Computed values

- Mo2Se3Te (space group P3m1): LDA calculated energy gap 0.34 eV [observed: Mo2Se3Te (alloy, P63/mmc): optical gap 1.42 eV (1 layer, photoluminescence peak)]
- CsCl-type LiPd (space group Pm-3m): LDA calculated energy gap 0.00 eV
- bcc Fe (space group Im-3m), +3% biaxial strain in the (111) plane: LDA calculated energy gap 0.00 eV [observed: unstrained Fe (Im-3m): band gap 0 eV (a metal, no gap)]
- ordered Sn₀.₂₅Ge₀.₇₅ (space group R3m): LAK calculated energy gap 0.00 eV
- BaPbZr2O6 (space group P4/mmm): HSE06@PBE calculated energy gap 4.74 eV
- tetragonal PbTiO3 (space group P4mm), -3.6% biaxial strain in the (001) plane, other dimensions held: GGA-PBEsol calculated energy gap 1.47 eV
- hexagonal close-packed Re, at 2.5 GPa: r²SCAN calculated energy gap 0.00 eV [observed: Re (P63/mmc) at ambient pressure: band gap 0 eV (a metal, no gap)]
- HfZrO4 (space group P-4m2), -0.8% uniaxial strain along [110]: HSE06@PBE calculated energy gap 6.28 eV
- ordered Cd₂PbSe₀.₅S₂.₅ (space group P3m1), on the lattice of Cd4Hg2SeS5: HSE06@PBE calculated energy gap 1.42 eV
- ordered ZnSn₀.₅Ge₀.₅O₃ (space group R3), -1.6% biaxial strain in the (0001) plane: HSE06@PBE calculated energy gap 3.36 eV
- ordered W₀.₅Mo₀.₅S₂ (space group P6̄m2), +4.5% biaxial strain in the (0001) plane, other dimensions held: TPSS calculated energy gap 0.17 eV [observed: unstrained W0.5Mo0.5S2 (alloy, P63/mmc): band gap 1.4 eV (photoluminescence at ambient conditions)]
- BiCuF₄ (space group R3̄m), at 10 GPa: HSE03 calculated energy gap 2.30 eV